Computed values

compound, space group, case, method, remark, volume [Å³/atom], measured
rhombohedral TiAg, #166, -, DFT-HSE06, -, 17, TiAg (P4/mmm): volume = 17.17 Å³/atom (diffraction)
orthorhombic nickel metavanadate, #65, -, SevenNet-0 (machine-learned potential), -, 10, NiV2O6 (P-1): volume = 10.88 Å³/atom (diffraction)
C16H11BrO, P21/c, -, r2SCAN+D3(BJ), doubtful: the cell isn't fully relaxed, 10, "volume = 10.64 Å³/atom (153 K, diffraction)"
AgSnBi2Te4, P2/m, at 8 GPa, PET-MAD-S 1.6 (machine-learned potential), -, 28, -
orthorhombic TaNb2Cr2N5, #44, -, PET-OMat-S (machine-learned potential), -, 10, -
RhAs, Pnma, +0.8% uniaxial strain along [001], PET-OMAD-S (machine-learned potential), -, 15, unstrained RhAs (Pnma): volume = 15.09 Å³/atom (diffraction)
rhombohedral CoAgCu3, #160, -, DFT-PBEsol, -, 12, -
tetragonal Ni7Ga, #139, -, HSEsol, doubtful, 11, -
CdScPS, R3m, -, DFT-PBEsol, -, 25, -
trigonal AgCu8, #162, +1% uniaxial strain along [1-100], PET-OMat-S (machine-learned potential), -, 13, -
rhombohedral Hg2Mg5S4Se3, #160, +3% biaxial strain in the (11-20) plane, DFT-PBEsol, -, 26, -
tetragonal copper(I) azide, #141, at 2 GPa, rev-vdW-DF2, -, 11, -
hexagonal Sr2NiAg, #194, -, MACE-MPA-0 (machine-learned potential), -, 34, -
cubic ZrRuCoMg, #216, -, MACE-MPA-0 (machine-learned potential), -, 16, -
cubic copper(I) tetracyanoborate, #215, -2% biaxial strain in the (110) plane, TM, -, 16, -
Ba2Sr2Se3Te, Pmmm, -2% biaxial strain in the (001) plane, DFT-HSE06, -, 35, -
monoclinic Hf4N3, #12, -1% biaxial strain in the (001) plane, DFT-HSE06, -, 13, -
SbGa3Se4Te2, Cm, -0.8% uniaxial strain along [100], DFT-PBEsol, -, 28, -
LiGaCl3Br, P1, -, DFT-PBEsol, -, 28, -
triclinic C8H8O2Te2, #2, at 6 GPa, HSE06+D3(BJ), -, 9, -
hexagonal scandium monotelluride, #194, -, optB88-vdW, -, 26, "volume = 24.71 Å³/atom (293 K, diffraction)"
tetragonal BeCdSe2, #122, -, DFT-HSE06, -, 22, -
SrTlO6I, P312, -, DFT-PBEsol, -, 15, -
triclinic C12H18Cd2Cl4N6Se2, #2, -, HSE06+D3(BJ), -, 12, -